Simulation summary

Ta1 Ti1 W4 in C2/m, monoclinic, uniaxial [010] strain of +1.6% by DFT-r2SCAN -> lattice constant a 10.12 Å, lattice constant b 3.229 Å, lattice parameter c 6.329 Å, density 16.31 g/cc, avg. NN distance rNN 2.735 Å, minimum first-shell distance around Ti 2.793 Å
C4H4N8 in P21/c, at 6 GPa by r2SCAN+D3(BJ) -> lattice constant a 7.161 Å, lattice constant b 4.920 Å, lattice parameter c 8.673 Å, density 2.066 g/cc, avg. NN distance rNN 1.182 Å, minimum first-shell distance around N 1.247 Å; vs measured: C4H4N8 (P21/c): a = 7.488, b = 5.266 Å (single crystal, 93 K, single-crystal X-ray diffraction, on the paper's own axes)
Pt3 Re1 Si4 Y2 in P-4m2, tetragonal, +3% biaxial strain parallel to (001) by DFT-r2SCAN -> lattice constant a 4.295 Å, lattice parameter c 9.557 Å, density 10.00 g/cc, avg. NN distance rNN 2.581 Å, minimum first-shell distance around Re 2.464 Å, distance from rhenium to the furthest atom in its first coordination sphere 2.464 Å
C5H7N11O6 in P-1, triclinic, pressurized to 0.5 GPa by r2SCAN+D3(BJ) -> lattice constant a 6.823 Å, lattice constant b 7.097 Å, lattice parameter c 11.75 Å, density 1.911 g/cc, avg. NN distance rNN 1.173 Å, minimum first-shell distance around O 1.217 Å; vs measured: C5H7N11O6 (P-1): a = 6.843, b = 7.191, c = 12.012 Å (single crystal, 150 K, single-crystal X-ray diffraction, on the paper's own axes)
Y3Co2In3 in P-62m by DFT-PBEsol (remark: doubtful: the k-mesh, or the interpolation on it, may be too coarse) -> lattice constant a 7.258 Å, lattice parameter c 3.699 Å
Bi1 Nb1 O6 Sn2 in R3, rhombohedral by r2SCAN+rVV10 -> lattice constant a 5.550 Å, lattice parameter c 19.71 Å, density 6.018 g/cc, avg. NN distance rNN 2.063 Å
TiTa2Ge2 in P4/mbm by DFT-r2SCAN -> lattice constant a 6.749 Å, lattice parameter c 3.568 Å, density 11.34 g/cc, avg. NN distance rNN 2.586 Å, minimum first-shell distance around Ti 2.632 Å, distance from titanium to the furthest atom in its first coordination sphere 2.632 Å
Fe2 Ni1 W1 in P4/mmm, tetragonal, -1.6% biaxial strain parallel to (001) by DFT-PBEsol -> lattice constant a 3.551 Å, lattice parameter c 3.584 Å, density 13.01 g/cc, avg. NN distance rNN 2.511 Å, minimum first-shell distance around Fe 2.511 Å, distance from iron to the furthest atom in its first coordination sphere 2.523 Å
Ag1 Co4 Nb2 W1 in Pmmm, orthorhombic by DFT-r2SCAN -> lattice constant a 3.729 Å, lattice constant b 3.822 Å, lattice parameter c 7.518 Å, density 11.05 g/cc, avg. NN distance rNN 2.570 Å, minimum first-shell distance around Co 2.512 Å
Cd2 Hg1 Sn2 Te5 in Cm, monoclinic by DFT-PBEsol -> lattice constant a 13.63 Å, lattice constant b 6.095 Å, lattice parameter c 9.647 Å, density 7.608 g/cc, avg. NN distance rNN 3.010 Å, conventional unit-cell parameter β 134.9 °
As2 Ba1 O8 Ti1 in P-3, trigonal by DFT-PBEsol -> lattice constant a 5.120 Å, lattice parameter c 7.595 Å, density 4.460 g/cc, avg. NN distance rNN 1.831 Å
Ba1 Ge1 Ir1 O6 in P312, trigonal, -1% biaxial strain parallel to (0001) by DFT-r2SCAN -> lattice constant a 5.076 Å, lattice parameter c 5.851 Å, density 6.335 g/cc, avg. NN distance rNN 1.989 Å, minimum first-shell distance around Ba 2.672 Å, distance from barium to the furthest atom in its first coordination sphere 2.672 Å